Computed values

Calculations on coesite (silicon dioxide) (C2/c) (+1.6% biaxial strain in the (010) plane, other dimensions held) with DFT (LDA) yield a calculated band gap of 5.5 eV. Experimentally, unstrained SiO2 (amorphous) has a band gap of 8.9 eV (approximate).
With PET-OMAD-S+D3(BJ) (machine-learned potential), we obtain for GaSc2N3 (Cmcm) a volume of 12 Å³/atom.
With DFT-HSE06, we obtain for V2FeNi3 (P4/mmm) a formation energy of -0.1 eV/atom.
Calculations on CsBrCl2 (caesium dichlorobromide) (P63/mmc) (+1% biaxial strain in the (0001) plane) with DFT-PBEsol yield a mean electron effective mass of 1.63 m_e.
With TPSS, we obtain for TiNbSe (P4/nmm) (remark: doubtful: it includes the strain energy of another functional's geometry) a formation energy of -0.8 eV/atom.
Calculations on MgAg2TeSe4 (Imma) (+1% biaxial strain in the (010) plane) with DFT-r2SCAN (remark: doubtful: the k-mesh, or the interpolation on it, may be too coarse) yield a density of states within about 0.4 eV of the Fermi level of 0.277 states/eV per atom.
With DFT-PBEsol, we obtain for Li14MnCuO9 (P3) (+3% biaxial strain in the (0001) plane, other dimensions held) a density of states within about 0.4 eV of the Fermi level of 0.402 states/eV per atom, a spin polarisation near the Fermi level of 52.34 %, a largest spin moment on one atom of 3.268 μB, an energy relative to the unstrained cell of 8.857 meV/atom and a mean in-plane stress, positive in tension of 4.963 GPa.
With DFT-r2SCAN, we obtain for BiTeSe3 (P21/m) (at 0.5 GPa) a longest distance from Se to its first shell of neighbours of 3.347 Å and a change in volume of -2.102 %.
Calculations on CdSiAsP (I212121) with BEEF-vdW yield a calculated smallest direct gap of 1.044 eV.
Calculations on Zn6Te5S (I222) with MACE-MPA-0 (machine-learned potential) yield a shear modulus (Hill average) of 24.97 GPa, a Young's modulus (Hill average) of 64.83 GPa, a Poisson's ratio (Hill average) of 0.298, a longitudinal speed of sound in a polycrystal of 3.850 km/s, a transverse speed of sound in a polycrystal of 2.065 km/s and an elastic Debye temperature of 234.5 K.
Calculations on AgCd5 (I4/mcm) with PET-MAD-S 1.6 (machine-learned potential) (remark: doubtful: the cell is unstable against strain in DFT) yield an elastic constant C44 of 13.45 GPa and a Poisson's ratio (Hill average) of 0.420.
With PBEsol+D3(BJ)+SOC, we obtain for IrB (iridium monoboride) (Cmcm) (+3% biaxial strain in the (010) plane) a calculated band gap of 0.0 eV.
Calculations on PdAgCu3 (C2/c) with DFT-r2SCAN yield a mean distance from the Ag site to its 12 nearest neighbours of 2.680 Å.
Calculations on MoBr4 (molybdenum tetrabromide) (C2/m) (+0.8% uniaxial strain along [001]) with r²SCAN+rVV10 yield a lattice constant a of 12.20 Å, a lattice constant b of 6.928 Å, a lattice constant c of 8.675 Å, a density of 5.069 g/cm³, a mean distance to the nearest neighbour of 2.506 Å and a shortest distance from Br to its first shell of neighbours of 2.459 Å.
With CHGNet 0.3.0 (machine-learned potential), we obtain for YPt2Ge2 (P4/nmm) (at 12 GPa) (remark: without LO-TO splitting) a highest zone-center phonon frequency of 245 cm-1.
Calculations on ordered In0.5Ga0.5N (P-3m1) (on the lattice of InAlN2) with DFT-HSE06 yield a calculated smallest direct gap of 2.064 eV and a hole mass (harmonic mean over directions) of 0.579 m_e. Experimentally, In0.5Ga0.5N (alloy, wurtzite, P63mc) has a band gap of 1.75 eV (film, 295 K, optical absorption).